DFT results

## rocksalt LiCl in Fm-3m, #225
GGA-PBE results
density: 2.061 g/cm³
mean distance to the nearest neighbour: 2.575 Å
lattice constant a: 5.150 Å
mean distance from the Li site to its 6 nearest neighbours: 2.575 Å
lab value: density 2.068 g/cm³ (rock salt, 295 K, X-ray density), a = 5.13 Å (rock-salt (B1), 298 K)

## rhombohedral Ba2BiSbO6
HSE06@PBE results
remark: doubtful: the step to a band edge, which was taken from another method's bands, may not hold here
computed band gap: 2.97 eV

## cuprite (Cu2O), +2.4% biaxial strain in the (001) plane
PET-OMAD-S (machine-learned potential) results
volume: 12.6 Å³/atom
lab value: unstrained Cu2O (Pn-3m): volume 12.97 Å³/atom (diffraction)

## cubic Laves phase LaAl2
DFT-LDA results
Poisson's ratio (Hill average): 0.223
longitudinal speed of sound in a polycrystal: 5.267 km/s
transverse speed of sound in a polycrystal: 3.147 km/s
elastic Debye temperature: 373.4 K
lab value: Debye temperature 352 K (calorimetric, low-temperature heat capacity)

## YGaN2 in P3m1
GGA-PBEsol results
remark: without LO-TO splitting
top optical phonon: 630 cm-1

## rhombohedral PdCoOTe in R3m, #160
GGA-PBEsol results
remark: doubtful
mean distance from the Te site to its 4 nearest neighbours: 2.662 Å

## cubic Cs2YAgCl6 in Fm-3m, #225, -2% biaxial strain in the (001) plane
GGA-PBEsol results
hole mass (harmonic mean over directions): 0.768 m_e
energy relative to the unstrained cell: 4.186 meV/atom
mean in-plane stress, positive in tension: -1.159 GPa

## cubic MoAl12 in Im-3, #204, +0.75% shear strain between [110] and [001]
GGA-PBEsol results
mean distance to the nearest neighbour: 2.715 Å
shortest distance from Mo to its first shell of neighbours: 2.711 Å
longest distance from Mo to its first shell of neighbours: 2.720 Å

## trigonal InGaPAs in P3m1, #156
PET-OMat-S (machine-learned potential) results
remark: without LO-TO splitting
top optical phonon: 321 cm-1

## wurtzite BeSe in P63mc
GW (G₀W₀@PBEsol) results
computed smallest direct gap: 5.239 eV
lab value: BeSe (zincblende, F-43m): smallest direct gap 5.5 eV (direct gap at zone centre)

## LaGe2 in I4/mmm
GGA-PBEsol results
energy of formation: -0.45 eV/atom

## tetragonal TiSi5N8 in I-4, #82
DFT-LDA results
volume: 9.9 Å³/atom

## monoclinic Pb4Zn2SeTe5 in Pm, #6, -2.4% biaxial strain in the (010) plane
PET-MAD-S 1.6 (machine-learned potential) results
volume: 32.5 Å³/atom

## tetragonal TiVO4 in I-4m2, #119
GGA-PBE results
net moment: 0.16 μB/atom

## W3VS8 in P-6m2, -1.5% biaxial strain in the (0001) plane
PBE+D3(BJ) results
strain normal to the (0001) plane: 0.497 %

## PbO, 2D sheet
HSE results
computed band gap: 3.40 eV